Task: estimate the r2SCAN meta-GGA result for V2Ta2Mg2O9 (space group P-3c1).
Answer: atomic volume 10.9 Å3/atom

Q: What does r2SCAN+rVV10 give for NbKSe2 (space group P-6m2)?
A: The atomic volume is 22.5 Å3/atom.
When NbKSe2 (P63/mmc) is measured, the volume is 22.34 Å³/atom (diffraction).

Task: estimate the Eliashberg theory (on r2SCAN's linear response, with PBEsol's spin-orbit correction) result for WTa9 (space group R-3m) (spin-orbit: if heavy).
Answer: ξ_clean (r²SCAN, incl. spin-orbit coupling correction, if any) 55 nm, superconducting gap variation across the Fermi surface (r2SCAN, SOC-corrected where applicable) 28 % and λ⟨ω²⟩ (r2SCAN, with any SOC correction) 178 meV²

Task: estimate the PBEsol, for the best-conducting or the mean polarisation result for Cu5S2Cl3 (space group C2) (wavelength: 555, thickness: 200).
Answer: lowest plasmon energy (best-conducting or mean polarization) 1.68 eV

Q: What does r2SCAN meta-GGA give for the (010) surface of Be2AsN3 (space group Imm2)?
A: The surface energy σ is 1.78 J/m².

Task: estimate the HSE06 hybrid DFT result for Ir2SrO4 (space group P21/m) (temperature: 300).
Answer: κL along c at 300 K (HSE06, phonon BTE) 9.08 W/m·K

Task: estimate the r2SCAN meta-GGA result for β-Cu2BaS2.
Answer: magnetic moment 0.00 Bohr magnetons per atom

Task: estimate the r2SCAN meta-GGA result for the (103) surface of ZnAl2Te4 (zinc aluminum telluride) (space group I-42m).
Answer: ionisation energy 5.84 eV

Q: What does phonons alone in r2SCAN, at 300 K give for Mg2RhSi2 (space group C2/m)?
A: The electron MFP at 300 K (r²SCAN, incl. SOC correction if any) is 9.7 nm and the phonon contribution to the electrical resistivity at 300 K is 21.89 μΩ cm.

Q: What does HSE06 hybrid DFT give for Nb3Bi2Te5 (space group R3m)?
A: The computed bandgap is 0.93 eV.

Task: estimate the r2SCAN meta-GGA result for the (01-11) surface of Ru3Ti2Sc (space group P-3m1).
Answer: surface energy σ 2.63 J/m²

Q: What does r2SCAN meta-GGA give for V2B3 (space group Cmcm)?
A: The magnetic moment is 0.00 Bohr magnetons per atom.

Task: estimate the HSE06 hybrid DFT result for chromium orthovanadate-III (temperature: 300) (remark: without scattering by spins).
Answer: lattice thermal conductivity (LTC) along the highest-LTC direction, HSE06-BTE, 300 K 30.33 W/m·K, direction-averaged LTC in the isotopically pure limit at 300 K (phonon BTE at the HSE06 level) 28.74 W/m·K, BTE-calculated a-axis lattice thermal conductivity κL at T = 300 K at the HSE06 level 30.33 W/m·K, κL along b at 300 K (BTE, HSE06) 27.11 W/m·K and κL along c at 300 K (HSE06, phonon BTE) 28.32 W/m·K

Q: What does r2SCAN meta-GGA give for Mo2ZrSc2C5 (space group R3m)?
A: The magnetic moment is 0.00 Bohr magnetons per atom.

Q: What does r2SCAN meta-GGA give for the (011) surface of SnZnLa2O6 (space group P21/c)?
A: The surface energy σ is 1.20 J/m².

Q: What does r2SCAN+rVV10 give for Ga14Au8K (space group I4mm)?
A: The density ρ is 9.76 g/cc, the formation energy with respect to competing phases is 24 meV atom⁻¹, the cohesive energy (E_coh) is 3.43 eV/atom and the total DOS at the Fermi energy is 0.30 per eV per atom.

Task: estimate the r2SCAN meta-GGA result for Al2WO6 (space group P42/mnm).
Answer: density ρ 6.40 g/cc, formation energy with respect to competing phases 13 meV atom⁻¹ and cohesive energy (E_coh) 6.43 eV/atom

Task: estimate the HSE06 with independent particles result for PdO2 (palladium dioxide) (space group Pnnm) (wavelength: 248).
Answer: α_HSE06(248 nm) 121.45 per μm and ε∞ (HSE06-IPA) 10.36

Q: What does r2SCAN meta-GGA give for the (11-20) surface of Ta16TiZr3N24 (space group P312)?
A: The surface energy σ is 2.41 J/m².

Task: estimate the r2SCAN+rVV10 result for Ge3TeSe2 (space group P-3m1).
Answer: formation energy -0.16 eV/atom

Task: estimate the r2SCAN meta-GGA result for Ga12NiO19 (space group R-3) (temperature: 300).
Answer: τ_4ph⁻¹/τ_tot⁻¹ for heat-carrying modes (r2SCAN-BTE, T = 300 K) 15.2 % and thermal-conductivity-weighted median phonon mean free path at 300 K from r2SCAN BTE calculations 67.1 nm

Task: estimate the HSEsol result for BeGa4Se7 (space group P1).
Answer: atomic volume 22.8 Å3/atom

Task: estimate the r2SCAN meta-GGA result for the (001) surface of PdTi3O7 (space group P21/m).
Answer: surface energy σ 0.54 J/m²

Q: What does r2SCAN meta-GGA give for Si5As2 (space group C2/m) (temperature: 300)?
A: The phonon thermal conductivity κph in the direction where it is highest, from the Boltzmann equation with r2SCAN at 300 K is 56.02 W/m·K, the Tr(κL)/3 of the isotopically pure material at 300 K (BTE, r2SCAN functional) is 32.57 W/m·K, the τ_4ph⁻¹/τ_tot⁻¹ for heat-carrying modes (r2SCAN-BTE, T = 300 K) is 6.0 %, the thermal-conductivity-weighted median phonon mean free path at 300 K from r2SCAN BTE calculations is 248.8 nm, the κL along a at 300 K (BTE, r2SCAN) is 22.38 W/m·K and the lattice contribution to the thermal conductivity along b at 300 K (Boltzmann transport, r2SCAN meta-GGA) is 56.02 W/m·K.

Q: What does r2SCAN+rVV10 give for W2K3O7 (space group I4/mmm)?
A: The magnetic moment is 0.00 Bohr magnetons per atom.

Task: estimate the r2SCAN meta-GGA result for Cs2TeO3 (cesium tellurite) (space group P-3).
Answer: rigidity modulus 8 GPa and Young's modulus E 21 GPa

Task: estimate the r2SCANh result for SnTi2Cu3Na6O12 (space group C2/m).
Answer: computed SOC-corrected band gap 2.81 eV, density ρ 4.72 g/cc and formation energy with respect to competing phases 43 meV atom⁻¹

Q: What does r2SCAN meta-GGA give for the (30-32) surface of InRhZr (space group P-62m)?
A: The surface energy σ is 1.55 J/m².

Q: What does r2SCAN+U give for Fe2O3 (iron(III) oxide) (space group I41/amd)?
A: The atomic volume is 11.0 Å3/atom.
As measured, Fe2O3 (R-3c) has a volume of 10.06 Å³/atom (diffraction).

Q: What does r2SCAN meta-GGA give for ordered Ge0.125Si0.875C (space group Pmm2)?
A: The bulk modulus is 223 GPa.

Q: What does r2SCAN+rVV10 give for CdZnC2N4 (space group P-4m2)?
A: The formation energy is -0.04 eV/atom.

Q: What does r2SCAN meta-GGA give for Ti2Ba3O7 (space group Fmm2)?
A: The density ρ is 5.96 g/cc, the formation energy with respect to competing phases is 5 meV atom⁻¹ and the cohesive energy (E_coh) is 6.28 eV/atom.